Simulation summary

## monoclinic Rb3Pr2AcTe6 (space group #12)
r2SCAN+rVV10 results
conduction-band effective mass: 0.51 m0

## orthorhombic ordered LaGe0.5Si1.5 (space group #69)
r2SCAN meta-GGA results
Im ε_inter at ħω = 3 eV: 8.9
Im ε_inter at ħω = 5 eV: 7.8

## monoclinic LiYI4 (space group #12)
r2SCAN+SOC results
energy separation of the spin-split valence bands: 0.00 meV
spin-splitting coefficient α_VB: 0.00 eV Å
CB spin splitting: 0.00 meV
conduction-band spin-splitting coefficient α: 0.00 eV Å

## triclinic Sc13In2 (space group #2)
r2SCAN meta-GGA results
Sc 3d partial density of states at the Fermi level per eV per Sc atom: 0.91
In 5s partial density of states at the Fermi level per eV per In atom: 0.015
In 5p partial density of states at the Fermi level per eV per In atom: 0.29

## monoclinic Zr3Cu2Si4 (space group #12)
r2SCAN meta-GGA results
Im ε_inter at ħω = 0.5 eV: 71
Im ε_inter at ħω = 0.75 eV: 47
Im ε_inter at ħω = 1 eV: 37
Im ε_inter at ħω = 1.25 eV: 28
Im ε_inter at ħω = 1.5 eV: 23
Im ε_inter at ħω = 2 eV: 21

## rhombohedral ordered K0.5Na0.5SnF3 (space group #146)
r2SCAN+SOC results
E_g (r2SCAN+SOC): 4.39 eV

## monoclinic Sc6CO3N2 (space group #12)
r2SCAN meta-GGA results
worst-axis resistivity scaling figure of merit ρ_0 × λ: 16.4 ×10⁻¹⁶ Ω m²

## tetragonal NiZn4 (space group #87)
r2SCAN meta-GGA results
energy width ΔE of the hyperbolic window: 0.00 eV
absorptive part ε_2 of the interband dielectric function averaged from 800 to 2500 nm: 42

## trigonal KCa7Si3O12F3 (space group #159)
r2SCAN meta-GGA results
average volume per atom: 12.8 Å³/atom
experimental value: volume = 12.95 Å³/atom (298 K, diffraction)

## monoclinic Fe2Pd2Au (space group #12)
r2SCAN meta-GGA results
worst-axis resistivity scaling figure of merit ρ_0 × λ: 12.4 ×10⁻¹⁶ Ω m²
degree of transport spin polarisation: 72 %

## orthorhombic CsAu2SbSe4 (space group #23)
r2SCAN+rVV10 shifted to the HSE06 gap results
computed optical absorption onset relative to E_g: 0.51 eV
direct absorption onset at α = 10 μm⁻¹: 2.38 eV
direct absorption coefficient at 589 nm: 0.90 per μm
ideal PCE at 0.5 μm absorber thickness (direct transitions only): 16.8 %

## PrB2C2 (space group P4/mbm)
r2SCAN meta-GGA results
principal component of the electric field gradient at the boron site: 1.65 ×10²¹ V/m²
η_Q(B): 0.24
magnitude of the B quadrupole coupling constant: 1.62 MHz
B NQR frequency ν_NQR (highest line): 0.818 MHz
principal component of the electric field gradient at the carbon site: 2.16 ×10²¹ V/m²
η_Q(C): 0.15

## monoclinic BaAgBSe3 (space group #12)
r2SCAN+rVV10 results
average volume per atom: 25.4 Å³/atom

## tetragonal TaFeNi2 (space group #123)
r2SCAN meta-GGA results
principal component of the electric field gradient at the tantalum site: 3.27 ×10²¹ V/m²
η_Q(Ta): 0.00
magnitude of the Ta quadrupole coupling constant: 250 MHz
Ta NQR frequency ν_NQR (highest line): 53.7 MHz
principal component of the electric field gradient at the iron site: 1.91 ×10²¹ V/m²
η_Q(Fe): 0.00

## cubic La6Sn2CN (space group #225)
r2SCAN meta-GGA results
ΔE_f: -0.88 eV per atom

## triclinic Ni2Mn3Fe(PO4)6 (space group #1)
r2SCAN+U results
electron density-of-states effective mass: 2.0 m0
300 K effective density of conduction-band states N_C: 7.1e+19 cm^-3
E(next same-spin CB) − E(lowest CB): 0.40 eV
ΔE from CBM to opposite-spin CBM: 0.38 eV
hole effective mass: 3.3 m0
effective hole mass for density of states calculations: 3.8 m0

## hexagonal Gd(BF4)3 (space group #176)
r2SCAN meta-GGA results
total magnetic moment per atom: 0.44 μB/atom

## Y3WO7 (space group C2221)
r2SCAN+U results
rigidity modulus: 69.5 GPa
tensile modulus: 183 GPa
Poisson ratio: 0.31
mass density: 6.50 g/cm³
modulus of hydrostatic compression: 159 GPa
universal anisotropic index: 1.6

## Cs2TlUI8 (space group P-1)
r2SCAN+U results
U spin moment magnitude (with SOC): 1.48 Bohr magnetons

## cubic NiHg4 (space group #229)
r2SCAN meta-GGA results
Im ε_inter at ħω = 0.5 eV: 24
Im ε_inter at ħω = 0.75 eV: 41
Im ε_inter at ħω = 1 eV: 63
Im ε_inter at ħω = 1.25 eV: 64
Im ε_inter at ħω = 1.5 eV: 31
Im ε_inter at ħω = 2 eV: 19

## monoclinic Sc6C2NS2 (space group #12)
r2SCAN meta-GGA results
reflectance at 450 nm: 32 %
reflectance at 550 nm: 36 %
reflectance at 633 nm: 33 %
reflectance at 650 nm: 32 %

## monoclinic Ba12Au5O2 (space group #12)
r2SCAN meta-GGA results
Ba 5d partial density of states at the Fermi level per eV per Ba atom: 0.88
Au 5d partial density of states at the Fermi level per eV per Au atom: 0.036
O 2p partial density of states at the Fermi level per eV per O atom: 0.043

## monoclinic CaCrF5 (space group #15)
r2SCAN+U results
largest sphere-integrated spin magnetic moment: 2.37 Bohr magnetons
splitting between spin-up and spin-down bands averaged over the top 1 eV of filled states: 0.013 eV
mean spin splitting ⟨ΔE_s⟩ of the empty bands (lowest 1 eV): 0.003 eV

## HfAlB4 (space group Immm)
r2SCAN meta-GGA results
principal component of the electric field gradient at the hafnium site: 7.74 ×10²¹ V/m²
η_Q(Hf): 0.41
magnitude of the Hf quadrupole coupling constant: 631 MHz
Hf NQR frequency ν_NQR (highest line): 133 MHz
principal component of the electric field gradient at the aluminum site: 1.86 ×10²¹ V/m²
η_Q(Al): 0.87